First-principles data

1. monoclinic ScVNi$_2$P$_2$ (No. 11): r2SCAN meta-GGA (remark: the magnetic order is undecided) largest atomic magnetic moment 1.64 μ_B, volume magnetization μ$_{0M}$ 0.30 T, absolute DOS spin polarization at E$_F$ 85 %, energy change from FM to the most stable non-FM ordering 3.1 meV per magnetic atom
2. orthorhombic Ni$_2$F$_5$ (No. 65): r2SCAN+U largest atomic magnetic moment 1.43 μ_B, volume magnetization μ$_{0M}$ 0.00 T, absolute DOS spin polarization at E$_F$ 0.0 %, energy change from FM to the most stable non-FM ordering -10 meV per magnetic atom
3. Ni5PdGaTe2 (I4mm): r2SCAN meta-GGA (remark: the magnetic order is undecided) largest atomic magnetic moment 0.12 μ_B, volume magnetization μ$_{0M}$ 0.01 T, absolute DOS spin polarization at E$_F$ 0.0 %, energy change from FM to the most stable non-FM ordering 0.0 meV per magnetic atom
4. hexagonal La$_5$Sn$_3$C (No. 193): r2SCAN+rVV10 largest atomic magnetic moment 0.08 μ_B, volume magnetization μ$_{0M}$ 0.04 T, absolute DOS spin polarization at E$_F$ 45 %
5. orthorhombic CrTh$_2$N$_3$ (No. 71): r2SCAN+rVV10 largest atomic magnetic moment 2.19 μ_B, volume magnetization μ$_{0M}$ 0.00 T, absolute DOS spin polarization at E$_F$ 0.0 %, energy change from FM to the most stable non-FM ordering -274 meV per magnetic atom
6. tetragonal Co$_2$CuGe (No. 139): r2SCAN meta-GGA largest atomic magnetic moment 1.17 μ_B, volume magnetization μ$_{0M}$ 0.00 T, absolute DOS spin polarization at E$_F$ 0.0 %, energy change from FM to the most stable non-FM ordering -43 meV per magnetic atom
7. tetragonal Sr$_2$NiH$_6$ (No. 139): r2SCAN meta-GGA largest atomic magnetic moment 1.03 μ_B, volume magnetization μ$_{0M}$ 0.00 T, energy change from FM to the most stable non-FM ordering -163.7 meV per magnetic atom
8. cubic MnNi$_3$N (No. 221): r2SCAN meta-GGA largest atomic magnetic moment 4.13 μ_B, volume magnetization μ$_{0M}$ 1.19 T, absolute DOS spin polarization at E$_F$ 67 %, energy change from FM to the most stable non-FM ordering 56.7 meV per magnetic atom
9. trigonal CaMn$_5$As$_4$ (No. 164): r2SCAN meta-GGA largest atomic magnetic moment 4.36 μ_B, volume magnetization μ$_{0M}$ 0.00 T, energy change from FM to the most stable non-FM ordering -343 meV per magnetic atom
10. V2Os (P-3m1): r2SCAN meta-GGA largest atomic magnetic moment 0.46 μ_B, volume magnetization μ$_{0M}$ 0.02 T, absolute DOS spin polarization at E$_F$ 29 %, energy change from FM to the most stable non-FM ordering 2 meV per magnetic atom
11. rhombohedral TlTa$_2$Te$_4$ (No. 166): r2SCAN+rVV10 (remark: the magnetic order is undecided) largest atomic magnetic moment 0.31 μ_B, volume magnetization μ$_{0M}$ 0.00 T, absolute DOS spin polarization at E$_F$ 0.0 %, energy change from FM to the most stable non-FM ordering -1 meV per magnetic atom
12. tetragonal MgFe$_2$B$_2$ (No. 139): r2SCAN meta-GGA largest atomic magnetic moment 1.78 μ_B, volume magnetization μ$_{0M}$ 0.00 T, absolute DOS spin polarization at E$_F$ 0.0 %, energy change from FM to the most stable non-FM ordering -45 meV per magnetic atom
13. orthorhombic MnZnGaGe$_2$ (No. 67): r2SCAN meta-GGA largest atomic magnetic moment 2.22 μ_B, volume magnetization μ$_{0M}$ 0.00 T, absolute DOS spin polarization at E$_F$ 0.0 %, energy change from FM to the most stable non-FM ordering -40.4 meV per magnetic atom
14. orthorhombic HfTiH$_3$ (No. 65): r2SCAN meta-GGA (remark: the magnetic order is undecided) largest atomic magnetic moment 0.19 μ_B, volume magnetization μ$_{0M}$ 0.00 T, absolute DOS spin polarization at E$_F$ 0.0 %, energy change from FM to the most stable non-FM ordering -1 meV per magnetic atom
15. hexagonal Lu$_2$Y$_3$In$_3$ (No. 193): r2SCAN meta-GGA largest atomic magnetic moment 0.09 μ_B, volume magnetization μ$_{0M}$ 0.05 T, absolute DOS spin polarization at E$_F$ 42 %, energy change from FM to the most stable non-FM ordering 4 meV per magnetic atom
16. tetragonal BaMnAsF (No. 129): r2SCAN+rVV10 largest atomic magnetic moment 3.99 μ_B, volume magnetization μ$_{0M}$ 0.00 T, energy change from FM to the most stable non-FM ordering -437 meV per magnetic atom; vs expt.: ordered moment = 3.65 μB (tetragonal ZrCuSiAs-type, for Mn, 4 K, neutron powder diffraction)